Calculated properties

| compound | space group | theory | cell volume per atom [Å³ per atom] | lab value |
|---|---|---|---|---|
| CaPtRh<sub>2</sub>O<sub>6</sub> | Cmcm | r2SCAN | 13.1 | - |
| PdSnTe | F-43m | r2SCAN | 24.6 | - |
| Ag<sub>2</sub>Nb<sub>4</sub>O<sub>11</sub> | Cmm2 | HSE06 | 13.1 | Ag2Nb4O11 (Cc): volume = 12.12 Å³/atom (diffraction) |
| layered perovskite calcium pyroniobate | P2<sub>1</sub> | r2SCAN | 12.7 | volume = 12.75 Å³/atom (diffraction) |
| CsAu<sub>3</sub> | Pmmm | r2SCAN | 33.6 | - |
| Th<sub>5</sub>IrTe<sub>4</sub> | C2/m | r²SCAN+rVV10 | 30.8 | - |
| TlCaI3 | Cmcm | r²SCAN+rVV10 | 38.9 | - |
| Mn2SeS | P-6m2 | r2SCAN | 18.4 | - |
| neodymium diantimonide | Cmce | r²SCAN+rVV10 | 29.2 | - |
| NaCu<sub>4</sub>S<sub>4</sub> | P-3m1 | r²SCAN+rVV10 | 16.4 | - |
| BaSr<sub>3</sub>H<sub>4</sub>I<sub>4</sub> | Pmm2 | r²SCAN+rVV10 | 26.3 | - |
| KNbO2F2 | Cmc21 | r²SCAN+rVV10 | 14.9 | - |
| Zr<sub>8</sub>MoTc | P4/m | r2SCAN | 21.3 | - |
| AgSbO3 | R-3c | r2SCAN | 11.9 | AgSbO3 (Fd-3m): volume = 13.44 Å³/atom (298 K, diffraction) |
| Cs<sub>3</sub>Cd<sub>2</sub>I<sub>2</sub>Br<sub>5</sub> | I4/mmm | PBEsol | 37.2 | - |
| lithium gallate | P-4m2 | r²SCAN+rVV10 | 10.5 | LiGaO2 (Pna21): volume = 10.75 Å³/atom (diffraction) |